Computed values

AuInSe2, V(Au)⁰ in a sheet, 36 atoms per supercell
functional: PBE
remark: doubtful
electron work function: 4.7 eV

ZrN (zirconium nitride) (space group P63/mmc, no. 194), (10-10) surface, 8.2 Å thin film
functional: optB86b-vdW
electron work function: 3.7 eV
observed: ZrN (Fm-3m): work function 3.9 eV

ordered W0.8Mo0.2 (space group R-3m, no. 166), (0001) surface, 18.2 Å thin film
functional: PBE
electron work function: 4.1 eV

WMoN (space group I-4m2, no. 119), (100) surface, 6.3 Å thin film
functional: rSCAN
electron work function: 4.1 eV

BaSi (barium monosilicide) (space group Cmcm, no. 63), (001) surface, 4.1 Å thin film
functional: PBE+D3(BJ)
electron work function: 2.2 eV

WP (tungsten phosphide), (100) surface slab, ~9 Å thick
functional: r2SCAN
electron work function: 5.0 eV

CoAg2Cu (space group C2/m, no. 12), (010) surface, 6.7 Å thin film
functional: PBEsol
electron work function: 4.4 eV

NbP2 (space group C2/m), (100) surface, 11.6 Å film
functional: rev-vdW-DF2
electron work function: 4.0 eV

ordered Zr0.5Ti0.5N (space group C2/m, no. 12), (010) surface, 4.7 Å thin film
functional: PBEsol
electron work function: 3.1 eV

Ta3CN2 (space group Cm, no. 8), (010) surface, 7.4 Å thin film
functional: PBEsol
electron work function: 4.5 eV

PdNi3 (space group P21/m, no. 11), (010) surface, 5.4 Å thin film
functional: PBEsol
electron work function: 5.0 eV

LaPd2Ge2 (space group I4/mmm, no. 139), (100) surface, 4.3 Å thin film
functional: PBE
electron work function: 3.8 eV

Ta2VC3 (space group I4/mmm, no. 139), (110) surface, 8.7 Å thin film
functional: PBE
electron work function: 3.7 eV

Pt2Si (diplatinum silicide) (space group Pnma, no. 62), (010) surface, 7.3 Å thin film
functional: WC
electron work function: 4.9 eV
observed: Pt2Si (I4/mmm): work function 5.17 eV (photoemission in ultrahigh vacuum)

TaNiB2 (space group Pnma, no. 62), (001) surface, 8.1 Å thin film
functional: r2SCAN
electron work function: 4.9 eV

osbornite (titanium nitride), (001) surface, 10.6 Å thin film
functional: RPBE
electron work function: 2.6 eV
observed: TiN (Fm-3m): work function 4.7 eV

HfTi2N3 (space group P-3m1), (10-10) surface, 5.4 Å film
functional: PBE
electron work function: 4.1 eV

CaHfSi2 (space group Amm2, no. 38), (010) surface, 6.0 Å thin film
functional: rVV10
electron work function: 3.9 eV

fluorite-type cobalt disilicide, (111) surface, 9.2 Å thin film
functional: WC
electron work function: 5.2 eV
observed: CoSi2 (Fm-3m): work function 4.4 eV (approximate mid-value of reported values)

HfSnS2Se2 (space group P2/m, no. 10), nanosheet, layer count 1
functional: rev-vdW-DF2
remark: doubtful
electron work function: 6.3 eV

ScGe2SbSe5, Bi(Se) (next to 6 Ge) in a sheet, 20% Bi substitution
functional: PBE
remark: doubtful
electron work function: 4.8 eV

InBi (indium bismuthide) (space group P4/nmm, no. 129), (100) surface, 14.7 Å thin film
functional: LDA
electron work function: 4.2 eV

NiAs-type SnCu (space group P63/mmc), (11-20) surface, 8.2 Å film
functional: r2SCAN
electron work function: 4.6 eV

FeB2 (iron diboride) (space group Pnma, no. 62), (100) surface, 11.9 Å thin film
functional: r2SCAN
electron work function: 5.2 eV

In (indium) (space group P63/mmc, no. 194), (10-10) surface, 11.4 Å thin film
functional: optB88-vdW
electron work function: 4.1 eV
observed: In (I4/mmm): work function 4.2 eV (clean surface in vacuum)

B20 nickel monosilicide (space group P213, no. 198), (001) surface, 6.8 Å thin film
functional: optB86b-vdW
electron work function: 4.8 eV
observed: NiSi (Pnma): work function 4.7 eV

Pt2Ni3 (space group C2/m, no. 12), (001) surface, 4.2 Å thin film
functional: PBE
electron work function: 4.9 eV

YSc (space group P-6m2, no. 187), (11-20) surface, 10.3 Å thin film
functional: LDA
electron work function: 3.2 eV

Sb (antimony), (0001) surface slab, ~15 Å thick, outermost Sb replaced by Bi
functional: PBEsol
electron work function: 3.7 eV

NiAs-type CrSb (space group P63/mmc), (10-10) surface, 13.9 Å film
functional: LDA
electron work function: 4.9 eV

SrLa, (11-20) film, about 12 Å thick, with Ca for the outermost Sr
functional: PBEsol
electron work function: 2.8 eV

B33 ZrNi (space group Cmcm, no. 63), (010) surface, 5.0 Å thin film
functional: PBE
electron work function: 3.5 eV